r2SCAN+rVV10 gives PtTe2 [P6_3mc] a unit-cell parameter a of 4.000 Å, a c of 11.49 Å, a ρ_calc of 9.394 g/cm3 and a nearest-neighbor distance averaged over all atoms of 2.694 Å. Experimentally, PtTe2 (moncheite, P-3m1) has a density of 10.16 g/cm³.
hybrid DFT (HSE06) gives K2Sb2SSe3 [P1] (at p = 8 GPa) a unit-cell parameter a of 5.847 Å, a lattice parameter b of 6.037 Å, a c of 6.996 Å, a ρ_calc of 5.137 g/cm3, a nearest-neighbor distance averaged over all atoms of 2.625 Å and a shortest Sb–X distance (X in the first shell) of 2.397 Å.
HSE06+D3 gives C10H8I2N2Pt [C2/c] (at p = 1.5 GPa) a unit-cell parameter a of 16.92 Å, a lattice parameter b of 9.628 Å, a c of 7.238 Å, a ρ_calc of 3.641 g/cm3, a nearest-neighbor distance averaged over all atoms of 1.298 Å and a shortest C–X distance (X in the first shell) of 1.080 Å.
DFT (r2SCAN) predicts that Ca2La2Pd2CuAg [Cm] has a unit-cell parameter a of 8.086 Å, a lattice parameter b of 8.903 Å, a c of 5.981 Å, a ρ_calc of 6.085 g/cm3, a nearest-neighbor distance averaged over all atoms of 2.908 Å and a lattice angle β of the conventional cell of 109.8 deg.
hybrid DFT (HSE06) predicts that InSiO3 [P-31m] (uniaxial strain ∥ [1-100]: -3%) has a unit-cell parameter a of 5.098 Å, a c of 5.817 Å, a ρ_calc of 4.750 g/cm3, a nearest-neighbor distance averaged over all atoms of 1.751 Å, a shortest In–X distance (X in the first shell) of 2.133 Å and a longest In bond length in the first coordination shell of 2.179 Å.
DFT (r2SCAN) gives wurtzite-stannite Cu2HgSiS4 a unit-cell parameter a of 7.613 Å, a lattice parameter b of 6.448 Å, a c of 6.267 Å, a ρ_calc of 5.225 g/cm3 and a nearest-neighbor distance averaged over all atoms of 2.232 Å. Experiment gives it a = 7.592, b = 6.484, c = 6.269 Å (cell quoted from ICSD entry 627928, on the paper's own axes) and a density of 5.2271 g/cm³ (orthorhombic, X-ray density).
hybrid DFT (HSE06) gives CsOsF6 [R-3m] (uniaxial strain ∥ [1-100]: +1%) a unit-cell parameter a of 8.175 Å, a c of 8.203 Å, a ρ_calc of 4.618 g/cm3, a nearest-neighbor distance averaged over all atoms of 2.052 Å, a shortest Os–X distance (X in the first shell) of 1.892 Å and a longest Os bond length in the first coordination shell of 1.893 Å.
DFT (r2SCAN) predicts that Hf4Pd2AgAu5 [I4mm] (I4mm chemical order, 40% hetero-pairs) has a unit-cell parameter a of 4.967 Å, a c of 17.37 Å, a ρ_calc of 15.65 g/cm3 and a nearest-neighbor distance averaged over all atoms of 2.832 Å.